Simulation summary

Zn3As2 (space group P-3m1) / DFT-LDA / mean atomic volume 17.2 A^3/atom; vs experimental value: Zn3As2 (Pn-3m): volume = 19.61 Å³/atom (diffraction)
Cu<sub>4</sub>Si (space group I4/m, no. 87), under uniaxial strain of -1% in the [110] direction / GGA-PBEsol / mean atomic volume 11.4 A^3/atom
RhAuS<sub>2</sub> (space group P2/c, no. 13) / r²SCAN / mean atomic volume 18.5 A^3/atom
KSbTe2 (space group R3m) / HSE / mean atomic volume 35.7 A^3/atom
W<sub>5</sub>Ti<sub>4</sub> (space group P-3m1, no. 164), -2% isotropic strain within the (10-10) plane / HSE / mean atomic volume 15.7 A^3/atom
BaSnZr2O6 (space group Amm2) / SCAN / mean atomic volume 14.7 A^3/atom
Sn<sub>3</sub>Ge<sub>2</sub>Si<sub>3</sub> (space group P3m1, no. 156) / MACE-MPA-0 (machine-learned potential) / mean atomic volume 26.3 A^3/atom
Au<sub>4</sub>In<sub>2</sub>SbP (space group I4/mmm, no. 139) / PET-OMat-S (machine-learned potential) / mean atomic volume 22.3 A^3/atom